First-principles data

Q: What does LDA give for BaCaOTe (No. 186) (remark: without LO-TO splitting)?
A: The top optical phonon is 553 cm-1.

Q: What does PBEsol give for ZrAuIn (No. 216) (remark: without LO-TO splitting)?
A: The top optical phonon is 177 cm-1.

Task: estimate the HSEsol result for NiAg2 (No. 139) (remark: without LO-TO splitting).
Answer: top optical phonon 213 cm-1

Task: estimate the HSE06 result for scheelite-type calcium molybdenum oxide (No. 88) (-1.5% uniaxial strain along [110]) (remark: without LO-TO splitting).
Answer: top optical phonon 929 cm-1
When unstrained CaMoO4 (I41/a) is measured, the highest zone-centre phonon is 877 cm⁻¹ (Raman spectroscopy).

Q: What does PBEsol give for VWTi2Si4 (No. 25) (remark: without LO-TO splitting)?
A: The top optical phonon is 435 cm-1.

Q: What does r2SCAN give for ordered PbZn2S2.5Se0.5 (No. 160) (on the lattice of Hg2Zn4S5Se) (remark: without LO-TO splitting)?
A: The top optical phonon is 384 cm-1.

Q: What does MACE-MPA-0 (machine-learned potential) give for MoSi2-type Au2Al (+1% biaxial strain in the (001) plane, other dimensions held) (remark: without LO-TO splitting)?
A: The top optical phonon is 163 cm-1.

Task: estimate the HSE06 result for Mg3CdTe4 (P-4m2) (remark: without LO-TO splitting).
Answer: top optical phonon 282 cm-1

Q: What does PBEsol give for PtTe (No. 194) (remark: without LO-TO splitting)?
A: The top optical phonon is 158 cm-1.
As measured, PtTe (R-3m) has a highest zone-centre phonon of 185.1 cm⁻¹ (film, Raman).

Task: estimate the SevenNet-l3i5 (machine-learned potential) result for CsK2OCl (P4/mbm) (remark: without LO-TO splitting).
Answer: top optical phonon 277 cm-1

Task: estimate the HSE06 result for Mg4ZnSe5 (I4/m) (remark: without LO-TO splitting).
Answer: top optical phonon 235 cm-1

Task: estimate the r2SCAN result for ordered Mg0.5Hg0.5SiP2 (No. 82) (remark: without LO-TO splitting).
Answer: top optical phonon 480 cm-1

Q: What does HSE03 give for W2AuPd3 (No. 25) (remark: without LO-TO splitting)?
A: The top optical phonon is 216 cm-1.

Q: What does WC give for ZnBr3 (No. 5) (on the lattice of CdBr3) (remark: without LO-TO splitting)?
A: The top optical phonon is 224 cm-1.

Task: estimate the PET-OMAD-S (machine-learned potential) result for CuAlSnSe4 (No. 82) (remark: without LO-TO splitting).
Answer: top optical phonon 345 cm-1

Task: estimate the PET-MAD-S 1.6 (machine-learned potential) result for PbMg3SeTe3 (Pmm2) (remark: without LO-TO splitting).
Answer: top optical phonon 277 cm-1

Q: What does PET-OMat-S (machine-learned potential) give for YSH (P63/mmc) (on the lattice of CeSH) (remark: without LO-TO splitting)?
A: The top optical phonon is 967 cm-1.

Q: What does r2SCAN give for Ga2AlPAs2 (P3m1) (remark: without LO-TO splitting)?
A: The top optical phonon is 416 cm-1.

Task: estimate the PBEsol result for D022 niobium trialuminide (-2.4% biaxial strain in the (110) plane, other dimensions held) (remark: without LO-TO splitting).
Answer: top optical phonon 403 cm-1

Q: What does PBEsol give for K2HfTeO6 (No. 225) (-2.4% uniaxial strain along [001]) (remark: without LO-TO splitting)?
A: The top optical phonon is 866 cm-1.

Task: estimate the r2SCAN result for stannite copper cadmium germanium sulfide (remark: without LO-TO splitting).
Answer: top optical phonon 375 cm-1
As measured, Cu2CdGeS4 (Pmn21) has a highest zone-centre phonon of 388 cm⁻¹ (powder, 295 K, micro-Raman).

Task: estimate the r2SCAN+D3(BJ) result for Au2SnBr6 (No. 148) (at 4 GPa) (remark: without LO-TO splitting).
Answer: top optical phonon 220 cm-1

Q: What does PET-MAD-S 1.6 (machine-learned potential) give for Mg3AuAg2 (P4/mmm) (remark: without LO-TO splitting)?
A: The top optical phonon is 263 cm-1.

Task: estimate the SevenNet-0 (machine-learned potential) result for LaLu3Te4F4 (No. 44) (remark: without LO-TO splitting).
Answer: top optical phonon 271 cm-1

Q: What does PBEsol give for Ag2CuAsSe4 (No. 82) (remark: without LO-TO splitting)?
A: The top optical phonon is 237 cm-1.

Q: What does PBEsol+D3(BJ)-ATM give for CsRbTe (No. 129) (+3% biaxial strain in the (001) plane, other dimensions held) (remark: without LO-TO splitting)?
A: The top optical phonon is 81 cm-1.

Task: estimate the PBEsol result for YCuOS (R-3m) (remark: without LO-TO splitting).
Answer: top optical phonon 462 cm-1

Task: estimate the PBEsol result for Mg2ZnAl6 (C2/m) (remark: without LO-TO splitting).
Answer: top optical phonon 364 cm-1

Q: What does HSE06 give for Cd3Zn3SeTe5 (P3m1) (remark: without LO-TO splitting)?
A: The top optical phonon is 218 cm-1.

Task: estimate the HSE06 result for BeZn4Se2Te3 (Cm) (remark: without LO-TO splitting).
Answer: top optical phonon 479 cm-1

Task: estimate the HSE06 result for KSeO2F (potassium fluoroselenite) (No. 11) (+0.8% uniaxial strain along [100]) (remark: without LO-TO splitting).
Answer: top optical phonon 937 cm-1

Task: estimate the r2SCAN result for CsRbHOCl (No. 1) (remark: doubtful: the cell may not be fully relaxed; without LO-TO splitting).
Answer: top optical phonon 3781 cm-1